Calculated properties

Task: estimate the PBEsol result for Ba1 Ca1 Cs2 Se4 Zn1 (Cm, monoclinic) (+3% (010) biaxial strain, out-of-plane dimension fixed).
Answer: computed electronic band gap 1.6 eV

Task: estimate the PET-MAD-S 1.6 (machine-learned potential) result for Al1 Ga1 N4 Sc2 (P4/mmm, tetragonal) (pressure: 2.5 GPa).
Answer: atomic volume 10 A^3/atom

Task: estimate the WC result for MgZnGeO4 (Imma).
Answer: mixing energy relative to Mg2GeO4 and Zn2GeO4 in the Fd-3m structure -9.320 meV atom⁻¹

Q: What does PBEsol give for Ge2 Nb1 O8 Sc1 (I-4, tetragonal)?
A: The Voigt–Reuss–Hill shear modulus is 76.54 GPa, the modulus of elasticity (Hill average) is 205.3 GPa, the elastic stiffness c11 is 420.7 GPa, the elastic stiffness c12 is 171.8 GPa and the elastic stiffness c13 is 125.2 GPa.

Q: What does r2SCAN+rVV10 give for Ba1 Ni1 (P63/mmc, hexagonal)?
A: The density of electronic states g(E) within roughly 0.2 eV on either side of the Fermi level is 0.736 states/eV per atom.

Q: What does PBEsol give for C1 Y3 (R-3m, rhombohedral)?
A: The enthalpy of formation is -0.2 eV per atom.

Task: estimate the PBEsol result for Cu1 Mo1 Ru1 W1 (Pmm2, orthorhombic).
Answer: crystallographic density Dx 13.22 g/cc, mean distance to the closest neighbouring atom 2.662 Å, unit-cell edge length a 2.736 Å, cell parameter along the b axis 4.330 Å, cell length c 4.714 Å and ⟨dNN⟩ (Cu site, 12-fold coordination) 2.695 Å

Q: What does HSE06 give for Ga1 Lu2 (I4/mmm, tetragonal)?
A: The enthalpy of formation is -0.4 eV per atom.

Q: What does PBEsol give for Al1 B1 N1 P1 (Pmc21, orthorhombic)?
A: The atomic volume is 12 A^3/atom.

Q: What does r²SCAN give for B1 titanium(IV) carbide (uniaxial [001] strain of -0.75%)?
A: The (ρλ)_c is 23.56 10⁻¹⁶ Ω m², the energy relative to the unstrained structure is 0.820 meV atom⁻¹ and the uniaxial stress (tension positive) is -3.614 GPa.

Task: estimate the SCAN+rVV10 result for Cu1 Si2 Y3 Zn3 (P-62m, hexagonal) (remark: doubtful: it includes the strain energy of another functional's geometry).
Answer: enthalpy of formation -0.6 eV per atom

Task: estimate the r²SCAN result for low cristobalite (silicon(IV) oxide).
Answer: atomic volume 14 A^3/atom
Experimentally, it has a volume of 14.35 Å³/atom (diffraction).

Task: estimate the r2SCAN+D3(BJ)-ATM result for Cl2 Fr2 I3 Nb1 Se1 (Cm, monoclinic) (remark: doubtful: it includes the strain energy of another functional's geometry).
Answer: enthalpy of formation -1.5 eV per atom

Task: estimate the PBEsol result for C1 Si1 Sn1 (P-3m1, trigonal) (uniaxial [1-100] strain of +3%).
Answer: frequency of the lowest Γ-point optical mode (negative values denote imaginary frequencies) 71.89 cm^-1

Task: estimate the PBEsol result for Au1 La1 O2 S1 (P21, monoclinic) (-2.4% equibiaxial strain in (001)).
Answer: computed electronic band gap 1.1 eV

Q: What does rVV10 give for In1 Ir7 (Fm-3m, cubic) (remark: doubtful)?
A: The density of electronic states g(E) within roughly 0.2 eV on either side of the Fermi level is 0.860 states/eV per atom.

Q: What does GAM give for As3 Ga3 In1 P1 (R3m, rhombohedral) (uniaxial [1-100] strain of +3%)?
A: The atomic volume is 26 A^3/atom.

Q: What does PBEsol give for β-hafnium molybdate (uniaxial [100] strain of -1.5%)?
A: The atomic volume is 13 A^3/atom.

Task: estimate the PET-OMat-S (machine-learned potential) result for Ag1 Ru2 (P-6m2, hexagonal).
Answer: frequency of the lowest Γ-point optical mode (negative values denote imaginary frequencies) 46.42 cm^-1

Q: What does r²SCAN give for orthorhombic BaSi2 (Pnma) (+1% uniaxial strain along [001])?
A: The first-shell Si bond distance (max.) is 2.416 Å and the avg. transverse strain εT is -0.288 %.

Q: What does MACE-MPA-0 (machine-learned potential) give for Mo6 Ta1 (R-3m, rhombohedral) (-1% equibiaxial strain in (0001))?
A: The frequency of the lowest Γ-point optical mode (negative values denote imaginary frequencies) is 148.3 cm^-1.

Q: What does HSE06 give for Ba1 Ca1 Cu1 (P4/nmm, tetragonal)?
A: The enthalpy of formation is 0.0 eV per atom.

Task: estimate the SOGGA result for ZrGe2 (Cmcm).
Answer: density of electronic states g(E) within roughly 0.2 eV on either side of the Fermi level 0.258 states/eV per atom

Task: estimate the HSE06 result for Bi1 Ca1 Se3 (C2/m, monoclinic).
Answer: enthalpy of formation -0.9 eV per atom

Q: What does r2SCAN+rVV10 give for Ca1 O6 Sr1 Zr2 (Pmc21, orthorhombic)?
A: The enthalpy of formation is -3.6 eV per atom.

Q: What does r2SCAN+SOC give for Mg3PtAu2 (P4/mmm)?
A: The atomic volume is 17 A^3/atom.

Task: estimate the PBEsol result for Ga1 Pd2 Pt1 (Fmmm, orthorhombic).
Answer: bulk elastic modulus 201 GPa

Task: estimate the PBEsol result for NiAs-type baria (P63/mmc, hexagonal) (remark: doubtful: two programs disagree under PBEsol).
Answer: mean κ_lat (T = 300 K) 4.234 W m-1 K-1, lattice thermal conductivity κL along c at 300 K 4.832 W m-1 K-1 and average κL at 300 K (isotopically pure) 4.244 W m-1 K-1
In the lab, BaO (Fm-3m) shows a thermal conductivity of 2.3 W/(m K) (300 K) and a thermal conductivity of 3 W/(m K) (ceramic, 298 K).

Q: What does PBEsol give for Al3 In2 P5 (I-4m2, tetragonal) (pressure: 2 GPa)?
A: The atomic volume is 22 A^3/atom.

Q: What does HSE06+D3 give for beta-gallium monosulfide (applied [1-100]–[0001] shear of +1.2%)?
A: The mean distance to the closest neighbouring atom is 2.327 Å, the min. Ga–1NN distance is 2.327 Å and the first-shell Ga bond distance (max.) is 2.455 Å.

Task: estimate the HSE06 result for Se2 Tb1 Tl1 (R-3m, rhombohedral) (remark: doubtful).
Answer: computed electronic band gap 1.8 eV

Q: What does PET-MAD-S 1.6 (machine-learned potential) give for F1 H2 K2 Rb1 (I4/mmm, tetragonal)?
A: The bulk elastic modulus is 19 GPa.